Within GAM, Al$_2$GaIn$_2$Sb$_5$ (R3m) (under 0.5 GPa) is found to have a computed band gap of 0.00 eV.
GaCoLa$_2$ (R3m) was studied in DFT-PBEsol, where its lowest optical phonon at the zone centre (negative if imaginary) equals 103.0 cm⁻¹.
Within DFT-HSE06, ZnCd2Se3 (P3m1) (-1% uniaxial strain along [0001]) is found to have a computed smallest direct gap of 1.616 eV, an energy relative to the unstrained cell of 0.620 meV/atom and a uniaxial stress, positive in tension of -0.730 GPa. As measured, unstrained ZnCd2Se3 (alloy, P63mc) has a band gap of 1.99 eV (295 K, photoluminescence).
Al$_4$PAs$_3$ (Pmm2) was studied in DFT-HSE06, where its volume equals 22.2 Å³/atom.